Simulation summary

PbFe₃ (space group P6₃/mmc) (lattice parameters set to Fe₃Sn values) was studied in PBEsol+DMFT, where its theoretical bandgap equals 0.00 eV. Within DD-RSH-CAM, high-pressure clinoenstatite (MgSiO3) (space group C2/c) (+2% biaxial strain in the (100) plane) is found to have a theoretical bandgap of 8.82 eV. Experimentally, unstrained MgSiO3 (enstatite, Pbca) has a band gap of 8.8 eV (300 K, normal-incidence specular reflectance). Within DFT-PBEsol, Rh₂SrSiGe (space group Cm) is found to have a theoretical bandgap of 0.00 eV. Within DD-RSH-CAM, IrCaNaH₆ (space group P4/nmm) (+1.6% (001) biaxial strain, out-of-plane dimension fixed) is found to have a theoretical bandgap of 5.92 eV. MoTiSi₂C₄ (space group P3m1) was studied in MS-PBEl, where its theoretical bandgap equals 0.00 eV. AlIr₆Zr (space group P4/mmm) (uniaxial strain ∥ [001]: -2%) was studied in vdW-DF-cx, where its theoretical bandgap equals 0.00 eV. Within DFT-PBEsol, In₄CuAu₂ (space group R3̄m) (lattice parameters set to Au₂CuSn₄ values) is found to have a theoretical bandgap of 0.00 eV. Within GLLB-SC, AlGa₂PAs₂ (space group Imm2) (-3% (010) biaxial strain, out-of-plane dimension fixed) is found to have a theoretical bandgap of 1.81 eV. Ni2CuAl (space group P2/m) was studied in DFT (LDA), where its theoretical bandgap equals 0.00 eV. Within DFT (LDA), Sr2Ti2Sb2OF2 (space group I4/mmm) is found to have a theoretical bandgap of 0.00 eV. AlCd₂CuTe₄ (space group I4̄2m) was studied in PBE0, where its theoretical bandgap equals 2.40 eV. Within SOGGA, Mo₃Ni₂O₈ (space group P6₃mc) (uniaxial strain ∥ [0001]: +1%) (remark: doubtful: a label or description may not fit the structure that was computed) is found to have a theoretical bandgap of 0.00 eV. Experiment gives unstrained Mo3Ni2O8 (polar hexagonal A2Mo3O8 (kamiokite type), P63mc) a band gap of 1.7 eV (single crystal, optical transmittance).